Simulation summary

We ran PET-MAD-S 1.6 (machine-learned potential) on InNbF3 (Pm-3m) (remark: without LO-TO splitting) and found that its highest-frequency Γ mode without LO–TO splitting is 414 cm-1.
We ran r2SCAN meta-GGA on B7N2P3As2 (R3m) and found that its computed lowest direct bandgap is 0.289 eV.
When Mo3ZrS2Te6 (P3m1) (on the lattice of TiMo3S2Te6) is calculated with r2SCAN+rVV10, the mean NN distance is 2.670 Å and the ⟨d⟩ from the Zr site to its 6 NNs is 2.871 Å.
When Lu2Ba2O5 (Ima2) (-0.75% biaxial strain in the (100) plane) is calculated with HSE06 hybrid DFT, the computed lowest direct bandgap is 3.740 eV.
When PdY4O7 (C2/m) is calculated with DFT (PBEsol) (remark: doubtful), the CBM effective mass is 0.56 mₑ.
When Ge6SnSSe6 (R3m) is calculated with DFT (PBEsol), the bulk modulus B is 49 GPa.
We ran DFT (PBEsol) on Cu2GeAs2 (I-42d) and found that its E_f is 0.15 eV/atom.
We ran r2SCAN meta-GGA on rhombohedral silver bismuth diselenide (R-3m) (at 1.5 GPa) and found that its median optical excitation energy is 2.619 eV.
We ran r2SCAN meta-GGA on Pt3Ni2GeSi4 (Amm2) and found that its volume is 14.6 Å3/atom.
We ran DFT (PBEsol) on Ni5Au3 (I-4m2) (spins ferromagnetic) and found that its density of states within about 0.4 eV of the Fermi energy is 1.469 states/eV per atom, its spin polarization P close to the Fermi level is -50.60 % and its largest single-site spin moment (m_max) is 0.528 μB.
When Cu2BaO2 (I41/amd) (-1.5% biaxial strain in the (110) plane) is calculated with r2SCAN meta-GGA, the volume is 16.3 Å3/atom. Measurements on unstrained Cu2BaO2 (I41/amd) find a volume of 16.48 Å³/atom (diffraction).
We ran AM05 on CoNi7 (Fm-3m) (-1.5% biaxial strain in the (001) plane) and found that its density of states within about 0.2 eV of the Fermi energy is 1.548 states/eV per atom, its spin polarization P close to the Fermi level is -79.78 % and its largest single-site spin moment (m_max) is 1.613 μB.
We ran r2SCAN+D3(BJ) on PdTa2S6 (C2/m) (+1.5% biaxial strain in the (001) plane) and found that its length of lattice vector a is 12.01 Å, its lattice parameter b is 3.326 Å, its c-axis length is 9.971 Å, its mass density is 6.132 g/cm3, its mean NN distance is 2.403 Å and its minimum distance from Ta to its nearest neighbors is 2.488 Å. Measurements on PdTa2S6 (C2/m) find a = 11.787, b = 3.272, c = 9.971 Å (diffraction, on the paper's own axes).
When Cu4Fe3 (R3) is calculated with EAM (force field), the lowest q = 0 optical phonon frequency ν_opt (minus sign if imaginary) is 125.5 cm-1.
When C38-type manganese aluminum germanide (-1% uniaxial strain along [100]) is calculated with PET-OMat-S (machine-learned potential), the volume is 14.8 Å3/atom. In experiments on unstrained MnAlGe (P4/nmm), the volume is 15.15 Å³/atom (diffraction).
When carbon bisulfide (Cmce) is calculated with rVV10, the lowest q = 0 optical phonon frequency ν_opt (minus sign if imaginary) is 40.18 cm-1.